compound	space group	case	experiment	functional	remark	volume [Å³ per atom]
RbPbIrH6	No. 216	-	-	LC-ωPBE	-	13.4
Ba2SiSe5	Cm	-	-	HISS	-	30.8
gamma-TaNO	-	-	volume = 13.51 Å³/atom (diffraction)	AM05	-	13.4
HgZn3Se4	No. 215	-	-	PET-OMat-S (machine-learned potential)	-	25.3
TiCoPtGa	No. 119	-	-	HSE06	-	13.5
Lu2MnCo2	Immm	-	-	PBEsol	-	16.0
Y4CSeS2	No. 10	-	-	r2SCAN	-	20.9
Sr2ZnAl6	No. 12	-	-	r²SCAN+SOC	-	21.6
Ni5PtB6	No. 8	-	-	r2SCAN	-	9.2
InGaS3	No. 36	-3% uniaxial strain parallel to [100]	-	LDA	-	21.2
La2GeMoO8	No. 82	ε_biax = +2.4% in the (001) plane	-	r²SCAN+SOC	-	14.0
HgBi2F8	No. 12	-	-	PET-MAD-S 1.6 (machine-learned potential)	-	15.3
Y3In2Al	No. 123	-	-	r2SCAN	-	25.4
BaAlGaO4	No. 1	-	-	PBEsol	-	15.2
TaPt	Cmcm	+3% biaxial strain in the (010) plane	-	BEEF-vdW	-	17.5
CdGaSbSe	No. 160	-	-	r2SCAN	-	28.8
Cd5SSe2Te2	No. 160	-	-	r2SCAN	-	30.6
GePtO4	No. 10	-	-	MACE-MPA-0 (machine-learned potential)	doubtful	10.7
Mo2Mn3Si	R-3m	-	-	r²SCAN+rVV10	-	12.6
SiGe5	No. 115	-	-	HISS	-	22.0
In3Al2N4As	No. 160	-	-	r2SCAN	-	15.7
Hf2MnRh	No. 123	+1.6% uniaxial strain parallel to [110]	-	HSE06	-	16.5
vanadium ditelluride	No. 164	-	VTe2 (C2/m): volume = 24.47 Å³/atom (diffraction)	r²SCAN+rVV10	-	26.0
YScCd	No. 107	-	-	LAK	-	27.3